DFT results

1T-VSe<sub>2</sub> (space group P-3m1, no. 164), under 0.5 GPa pressure; rVV10; atomic volume 21 Å³ per atom
Au2Cu2SnBi (space group Cmcm); PET-OMat-S (machine-learned potential); atomic volume 20 Å³ per atom
Nb<sub>6</sub>AlIn (space group Pm-3, no. 200); PET-MAD-S 1.6 (machine-learned potential); atomic volume 18 Å³ per atom
MgAu<sub>5</sub>Ag<sub>2</sub> (space group I4/mmm, no. 139), +1.5% equibiaxial strain in (100); EAM (force field); atomic volume 17 Å³ per atom
CdZnS<sub>2</sub> (space group P3m1, no. 156); LDA; atomic volume 22 Å³ per atom
chalcopyrite CdSnP<sub>2</sub>; r2SCAN; atomic volume 26 Å³ per atom
H<sub>3</sub>PO<sub>4</sub> (space group Cm, no. 8), under 1 GPa pressure; r2SCAN+D3(BJ); atomic volume 8 Å³ per atom; vs expt.: H3PO4 (P212121) at ambient pressure: volume = 8.55 Å³/atom (295 K, diffraction)
C8H5ClAs4 (space group P-1); r2SCAN+D4; atomic volume 15 Å³ per atom
MgHg<sub>2</sub>ZnS<sub>4</sub> (space group R3m, no. 160); WC; atomic volume 23 Å³ per atom
Cr<sub>2</sub>GaN (space group P6<sub>3</sub>/mmc, no. 194); r2SCAN; atomic volume 12 Å³ per atom
HfZrTiNi<sub>4</sub>As<sub>3</sub>P (space group Pm, no. 6), -2% equibiaxial strain in (001); r2SCAN; atomic volume 15 Å³ per atom
HfTi<sub>2</sub>C<sub>2</sub> (space group P3m1, no. 156); r2SCAN; atomic volume 13 Å³ per atom
C6H15N3O7 (space group P21), at 0.5 GPa; BEEF-vdW; atomic volume 9 Å³ per atom; vs expt.: C6H15N3O7 (P21) at ambient pressure: volume = 8.83 Å³/atom (293 K, diffraction)
O1-NiO<sub>2</sub>, uniaxial strain ε = +1.6% along [1-100]; PET-OMAD-S+D3(BJ) (machine-learned potential); atomic volume 10 Å³ per atom
Ta3Ru4Cu (space group Pmmm), -1% uniaxial strain along [001]; MACE-MPA-0 (machine-learned potential); atomic volume 15 Å³ per atom
CsB3S5 (space group P1), +3% uniaxial strain along [100]; PBEsol; atomic volume 23 Å³ per atom